{"compound": "LaRu2P2", "space_group": "I4/mmm", "system": "(101) surface, 3.8 Å film", "method": "r²SCAN", "near-Fermi-level density of states (DOS, window half-width ≈ 0.2 eV) [states/eV per atom]": 1.141}
{"compound": "TaSiAs", "space_group": "P4/nmm, No. 129", "system": "neutral B interstitial (B_i), (001)-oriented, in-plane biaxial strain of +1%, supercell size 24 atoms", "method": "SCAN", "near-Fermi-level density of states (DOS, window half-width ≈ 0.4 eV) [states/eV per atom]": 0.223}
{"compound": "ditantalum silicide", "space_group": "I4/mcm, No. 140", "system": "(101) surface, 7.9 Å slab", "method": "GGA-PBE", "near-Fermi-level density of states (DOS, window half-width ≈ 0.2 eV) [states/eV per atom]": 0.815}
{"compound": "Mn-Fe-Cu compound Mn6FeCu", "space_group": "Pm-3, No. 200", "system": "neutral missing Cu atom (V_Cu), 32-atom cell, chemical potentials of the pure elements", "method": "GGA-PBEsol", "remark": "doubtful", "formation energy E_f [eV]": 0.9}
{"compound": "scandium nitride", "system": "(110)-oriented slab, thickness ~10 Å, Ti replacing the outermost Sc atoms", "method": "LDA", "net magnetic moment μ [μ_B/atom]": 0.1}
{"compound": "1T-titanium diselenide", "system": "freestanding sheet, 3-layer-thick film", "method": "r2SCAN+D3(BJ)", "work function Φ [eV]": 5.5}
{"compound": "hafnium tungsten iridium oxide (HfWIr2O8)", "space_group": "Pmmm, No. 47", "method": "GGA-PBE", "remark": "doubtful: it includes the strain energy of another functional's geometry", "ΔHf [eV per atom]": -1.6}
{"compound": "ThGeSe", "space_group": "I4/mmm, No. 139", "system": "neutral Ge antisite on the Se site (Ge_Se), cell size N_atoms = 30", "method": "r²SCAN", "remark": "doubtful", "near-Fermi-level density of states (DOS, window half-width ≈ 0.4 eV) [states/eV per atom]": 0.247}
{"compound": "Al2AsP", "space_group": "P-4m2, No. 115", "method": "GGA-PBE", "volume per atom [Å³/atom]": 22}
{"compound": "Ti4HgPbC2", "space_group": "P-6m2", "method": "PET-OMAD-S (machine-learned potential)", "bulk modulus B0 [GPa]": 128}
{"compound": "barium strontium silicide (Ba2SrSi6)", "space_group": "P-1, No. 2", "system": "K incorporated on the Ba sublattice (K_Ba), substituted fraction x = 1/8", "method": "GGA-PBE", "near-Fermi-level density of states (DOS, window half-width ≈ 0.4 eV) [states/eV per atom]": 0.312}
{"compound": "FeGa3", "space_group": "P42/mnm", "experiment": "volume = 16.07 Å³/atom (diffraction)", "method": "GGA-PBEsol", "volume per atom [Å³/atom]": 16}
{"compound": "monoclinic niobium ditelluride", "space_group": "C2/m, No. 12", "system": "(010) surface, 5.4 Å slab", "method": "PET-OMAD-S (machine-learned potential)", "γ_surf [J m-2]": 0.7}
{"compound": "gallium oxide", "system": "(0001)-oriented slab, thickness ~9 Å, Sc replacing the outermost Ga atoms", "method": "GGA-PBEsol", "calculated energy gap [eV]": 2.6}
{"compound": "Al3PSb2", "space_group": "Cm", "system": "Hg substituting for Al (next to 2 P and 2 Sb), 1 in 15", "method": "PBE+rVV10L", "remark": "doubtful: it includes the strain energy of another functional's geometry", "substitutional energy [eV]": 1.2}
{"compound": "monoclinic hafnium oxide", "space_group": "P21/c, No. 14", "system": "(001) surface, 5.2 Å slab", "experiment": "bulk HfO2 (monoclinic, P21/c): band gap = 5.8 eV", "method": "HSE06@PBE", "calculated energy gap [eV]": 6.1}
{"compound": "In-Ga-Al compound InGaAl6", "space_group": "Immm, No. 71", "method": "PET-OMat-S (machine-learned potential)", "bulk modulus B0 [GPa]": 60}
{"compound": "In2SSe", "system": "freestanding sheet", "method": "HSE06@PBE", "calculated energy gap [eV]": 2.2}
{"compound": "MgCd2Zn3Se6", "space_group": "P31m", "method": "LDA", "hole effective mass mh* harmonically averaged over directions [mₑ]": 0.261, "Hill-averaged shear modulus GH [GPa]": 21.07, "E_Hill [GPa]": 56.70, "largest normal-mode wavenumber at the simulation cell's Brillouin-zone center [cm⁻¹]": 304.5, "mixing energy relative to MgZnSe2 and CdZnSe2 in the P3m1 structure [meV atom⁻¹]": -0.797}
{"compound": "Zr-Ni compound ZrNi", "system": "(001)-oriented slab, thickness ≈ 8 Å", "method": "GGA-PBE", "length of lattice vector a [Å]": 3.302, "unit-cell parameter b [Å]": 9.988, "mean NN distance [Å]": 2.573, "thickness d from the bottommost to the topmost atom [Å]": 5.937}
{"compound": "molybdenum tungsten oxide (MoWO6)", "space_group": "P4mm, No. 99", "system": "vanadium incorporated on the Mo sublattice, substituted fraction x = 1/4", "method": "LAK", "remark": "doubtful", "total magnetization of the cell [Bohr magnetons]": 0.111, "maximum spin magnetic moment on a single atom [Bohr magnetons]": 0.009}
{"compound": "SnOS", "space_group": "P213, No. 198", "method": "HSEsol", "calculated widest DOS gap near the Fermi level EF [eV]": 0.590, "calculated electronic gap between occupied and empty levels [eV]": 0.590}
{"compound": "C15 LaPt2", "space_group": "Fd-3m", "method": "PW91", "near-Fermi-level density of states (DOS, window half-width ≈ 0.4 eV) [states/eV per atom]": 0.499}
{"compound": "Ge4SSe2Te", "space_group": "R3m", "system": "neutral Se-on-Ge antisite (site 2 of 4), 32-atom cell, from the pure elements", "method": "optB88-vdW", "remark": "doubtful: it includes the strain energy of another functional's geometry", "formation energy E_f [eV]": 1.4}
{"compound": "W2S3Se", "space_group": "P21/m, No. 11", "system": "freestanding sheet, layer count 1", "method": "HSEsol", "remark": "doubtful", "ionization energy [eV]": 5.8}
{"compound": "In4AlP2As3", "space_group": "C2, No. 5", "method": "PBE0@PBE", "calculated direct gap Eg,dir [eV]": 1.797}
{"compound": "Hf2ZrTiO8", "space_group": "Pm", "method": "HSE06", "calculated widest DOS gap near the Fermi level EF [eV]": 4.711, "calculated electronic gap between occupied and empty levels [eV]": 4.711}
{"compound": "gallium aluminum antimonide (Ga4Al3Sb7)", "space_group": "R3m, No. 160", "system": "neutral missing Sb atom (V_Sb) (site 3 of 7), 42-atom cell, chemical potentials of the pure elements", "method": "GGA-PBEsol", "formation energy E_f [eV]": 3.0}
{"compound": "Al5P2As2Sb", "space_group": "Imm2", "system": "neutral Sb interstitial, 30-atom cell", "method": "GGA-PBEsol", "remark": "doubtful", "total magnetization of the cell [Bohr magnetons]": 0.189, "maximum spin magnetic moment on a single atom [Bohr magnetons]": 0.015}
{"compound": "barium cobalt manganese germanide (BaCoMnGe2)", "space_group": "Fdd2, No. 43", "system": "(010) surface, 5.3 Å slab", "method": "GGA-PBE", "γ_surf [J m-2]": 0.9}
{"compound": "CdI2", "space_group": "R-3m", "system": "sheet, 1 layer", "method": "PBE+D3(BJ)", "mean NN distance [Å]": 3.006, "thickness d from the bottommost to the topmost atom [Å]": 3.484, "length of lattice vector a [Å]": 4.242}
{"compound": "Ga2TeSe", "space_group": "P-6m2, No. 187", "method": "LDA", "volume per atom [Å³/atom]": 26}